First-principles data

When BeO [P42/mnm] (-1% biaxial strain in the (001) plane) is calculated with Tersoff (force field), the atomic volume is 7.8 Å³ per atom. In the lab, unstrained BeO (P42/mnm) shows a volume of 6.97 Å³/atom (diffraction).

When Y2Zr2Rh3 [R-3m] is calculated with BEEF-vdW, the atomic volume is 21.6 Å³ per atom.

We ran PBEsol on Li3In2 [R-3m] (+0.5% (0001) biaxial strain) and found that its atomic volume is 18.6 Å³ per atom. Experiment gives unstrained Li3In2 (R-3m) a volume of 19.18 Å³/atom (diffraction).

We ran r2SCAN on Pt5ZnP [P4/mmm] (5 GPa) and found that its atomic volume is 14.7 Å³ per atom.

When Ir4AgCu [Amm2] (under uniaxial strain of -1.2% in the [010] direction) is calculated with HSE06, the atomic volume is 14.1 Å³ per atom.

We ran PBEsol on Ba2ZrHfO6 [P4/mmm] and found that its atomic volume is 14.4 Å³ per atom.

When ilmenite LiNbO3 is calculated with vdW-DF-C09, the atomic volume is 11.1 Å³ per atom. When it is measured, the volume is 11.26 Å³/atom (diffraction).

When SrBi2TiO6 [R3] (3 GPa) is calculated with r2SCAN, the atomic volume is 14.4 Å³ per atom.

When Cs2KInCl4 [Cm] is calculated with r2SCAN, the atomic volume is 38.0 Å³ per atom.

When Ru4NiAl5 [C2/m] (under uniaxial strain of +3% in the [010] direction) is calculated with r2SCAN+rVV10, the atomic volume is 13.1 Å³ per atom.

When VSn2Se6 [C2/m] is calculated with rev-vdW-DF2, the atomic volume is 24.1 Å³ per atom.

We ran SevenNet-l3i5 (machine-learned potential) on Mn5Ni [Pmmm] and found that its atomic volume is 11.4 Å³ per atom.

We ran rVV10 on MnS2 [R-3m] and found that its atomic volume is 19.9 Å³ per atom. Experiment gives MnS2 (Pa-3) a volume of 18.76 Å³/atom (diffraction).

We ran LDA+U on Ti3SbO2 [P-3m1] (6 GPa) and found that its atomic volume is 12.1 Å³ per atom.

When BaVO3 [P21/m] is calculated with MACE-MPA-0 (machine-learned potential), the atomic volume is 18.1 Å³ per atom.

When Y4P3Bi [Pm-3m] (2 GPa) is calculated with LDA, the atomic volume is 22.9 Å³ per atom.

When C14H24Ge2 [C2/m] (4 GPa) is calculated with r2SCAN+D3(BJ), the atomic volume is 8.0 Å³ per atom.

We ran WC on SrTiH4 [R-3m] (8 GPa) and found that its atomic volume is 9.4 Å³ per atom.

When Ag7Ge [Fm-3m] (+0.5% biaxial strain in the (001) plane) is calculated with PET-OMAD-S (machine-learned potential), the atomic volume is 16.8 Å³ per atom.

When SeO [Ama2] is calculated with rev-vdW-DF2, the atomic volume is 17.4 Å³ per atom.

We ran HISS on CoPtNi2Si4 [I4mm] (-2.4% (001) biaxial strain) and found that its atomic volume is 11.4 Å³ per atom.

We ran r2SCAN+D3(BJ) on SnH2F2 [C2/c] (remark: doubtful) and found that its atomic volume is 12.4 Å³ per atom.

We ran HSE06 on Pd2NiSn4 [R-3m] (under uniaxial strain of +4.5% in the [1-100] direction) and found that its atomic volume is 20.3 Å³ per atom.

When MgV2O4 [I41/amd] (10 GPa) is calculated with r2SCAN, the atomic volume is 10.0 Å³ per atom. As measured, MgV2O4 (Fd-3m) at ambient pressure has a volume of 10.66 Å³/atom (diffraction).

When UCoSn5 [P4/mmm] is calculated with PBEsol, the atomic volume is 21.8 Å³ per atom.

We ran PET-OMat-S+D3(BJ) (machine-learned potential) on Na4K2I5Cl [C2/m] and found that its atomic volume is 33.7 Å³ per atom.

We ran PBEsol on CuGeO3 [P21/c] (-1.5% biaxial strain in the (001) plane) and found that its atomic volume is 10.1 Å³ per atom. Experimentally, unstrained CuGeO3 (Pmma) has a volume of 11.95 Å³/atom (diffraction).

We ran PBEsol on Sc3C2 [R-3m] and found that its atomic volume is 16.2 Å³ per atom.

We ran PET-OMat-S (machine-learned potential) on NiAg8 [I4/mmm] and found that its atomic volume is 17.0 Å³ per atom.

When TiNbCo2Cu [Ama2] is calculated with r2SCAN+rVV10, the atomic volume is 13.3 Å³ per atom.

When rock-salt SnTe (under uniaxial strain of -0.8% in the [001] direction) is calculated with PBEsol, the atomic volume is 30.9 Å³ per atom. In the lab, unstrained SnTe (Fm-3m) shows a volume of 31.55 Å³/atom (diffraction).

When CdMg7S6Se2 [P3m1] is calculated with MACE-MPA-0 (machine-learned potential), the atomic volume is 24.6 Å³ per atom.